Computed values

Li2MnFeO4 (space group P2), -0.75% uniaxial strain along [010]
functional: DFT (PBEsol)
calculated band gap: 0.00 eV

MoZrN2 (space group P-6m2), +3% biaxial (0001) strain at constant perpendicular cell length
functional: DFT (LDA)
calculated band gap: 0.00 eV

orthorhombic tridymite (SiO2) (space group C2221), uniaxially strained by +4.5% along [010], zero transverse strain
functional: HSE06+D3(BJ)-ATM
calculated band gap: 7.20 eV
experiment: unstrained SiO2 (amorphous, fused silica): band gap = 9.0 eV (298 K)

CdPb2 (space group I4/mmm)
functional: DFT (PBE)
calculated band gap: 0.00 eV

FeBaCO2 (space group P4/mmm)
functional: vdW-DF-C09
calculated band gap: 0.00 eV

GeSiO4 (space group P63mc)
functional: HSE06@PBE
calculated band gap: 6.30 eV

HfZr3Se8 (space group C2/m)
functional: RPBE
calculated band gap: 0.00 eV

LiBaAs (space group P-6m2), -2.4% biaxial strain in the (0001) plane
functional: hybrid DFT (HSE06)
calculated band gap: 1.15 eV

Ba2BiTaO6 (space group Pmm2), +4.5% biaxial strain in the (100) plane
functional: vdW-DF2
calculated band gap: 1.93 eV
experiment: Ba2BiTaO6 (R-3): band gap = 3.2 eV (film, 40 nm, optical absorption)

α-CsCrCl3 (space group P63/mmc), spins ferromagnetic
functional: DFT (PBEsol)
calculated band gap: 0.00 eV

SiGe (space group P-6m2), (10-10)-plane biaxial strain: +1.6%
functional: r2SCAN+rVV10
remark: doubtful: so small a gap may close between the k-points
calculated band gap: 0.03 eV
experiment: Si0.5Ge0.5 (alloy, amorphous): optical gap = 1.43 eV (film, hydrogenated a-Si,Ge:H, about 50 at.% Ge, magnetron sputtered, Tauc plot)

Hf2TiWSi8 (space group C222)
functional: DFT (r2SCAN)
calculated band gap: 0.00 eV

Na3YBr6 (space group Fm-3m)
functional: PBE0@PBE
calculated band gap: 4.94 eV

AlN (space group P63/mmc), at 1.5 GPa
functional: LDA (VWN)
calculated band gap: 1.88 eV
experiment: AlN (wurtzite, P63mc) at ambient pressure: band gap = 6.2 eV (298 K)

GeSi2O6 (space group C222), (010)-plane biaxial strain: -1.6%
functional: HSE06@PBE
calculated band gap: 6.40 eV

stannite-type ZnCu2GeTe4
functional: MS2
calculated band gap: 0.00 eV